DFT results

optB88-vdW predicts that rock-salt HgTe [Fm-3m] has an atomic volume of 29.0 A^3/atom. Experiment gives HgTe (F-43m) a volume of 33.85 Å³/atom (diffraction).